[PBEsol] anatase HfO₂, Nb on the Hf site, -0.5% biaxial strain in the (001) plane, 1/10 doping: unit-cell parameter a = 3.953 Å, c = 10.48 Å, average bond length at the dopant site (6 nearest neighbors) = 2.039 Å, relative change in volume per atom = -0.462 %
[optB86b-vdW] cubic SrSi₂ (P4₃32) (remark: doubtful: it includes the strain energy of another functional's geometry): formation enthalpy = -0.41 eV per atom [experimental value: SrSi2 (I41/amd): formation enthalpy -120.9 kJ/mol (298 K, Knudsen effusion mass spectrometry and weight loss)]